Calculated properties

SrCdF4 in P4/mmm; GGA-PBEsol; theoretical lowest direct band-gap energy E_dir: 4.152 eV
corundum-type In2O3; GLLB-SC; theoretical lowest direct band-gap energy E_dir: 3.033 eV; vs observed: In2O3 (cubic, Ia-3): band gap = 2.8 eV
PbZrO3 in P4mm, +1.5% (100) biaxial strain; PW91; theoretical lowest direct band-gap energy E_dir: 2.732 eV
HfSnSeS3, sheet; HSE; theoretical lowest direct band-gap energy E_dir: 0.989 eV
Li8PbO6 in R-3, shear strain of +4.5% between the [1-100] and [0001] directions; HSE06@PBE; theoretical lowest direct band-gap energy E_dir: 4.152 eV
epsilon-InSe, -3% (0001) biaxial strain; HSE03; theoretical lowest direct band-gap energy E_dir: 1.474 eV; vs observed: unstrained InSe (P-6m2): band gap = 1.31 eV (4 K, near-band-edge photoluminescence peak)
LiNbO3 in C2/m, +1.6% uniaxial strain parallel to [100]; HSE06@PBE; theoretical lowest direct band-gap energy E_dir: 5.716 eV; vs observed: unstrained LiNbO3 (R3c): smallest direct gap = 4.3 eV (single crystal, 298 K, direct transition)
SiSn in F-43m; r²SCAN; theoretical lowest direct band-gap energy E_dir: 0.819 eV
BaAl2HfO6 in Imm2, at the lattice parameters of SrAl2HfO6; r²SCAN; theoretical lowest direct band-gap energy E_dir: 4.353 eV
Al2PAs in R3m, uniaxially strained by +3% along [0001], zero transverse strain; r²SCAN; theoretical lowest direct band-gap energy E_dir: 2.618 eV
Sr2HfSnO6 in P4/m, at 12 GPa; HSE06@PBE; theoretical lowest direct band-gap energy E_dir: 6.442 eV
hexagonal Li3Sb, at the lattice parameters of Li3Bi; GGA-PBE; theoretical lowest direct band-gap energy E_dir: 1.695 eV; vs observed: Li3Sb (Fm-3m): smallest direct gap = 3.1 eV (film, optical)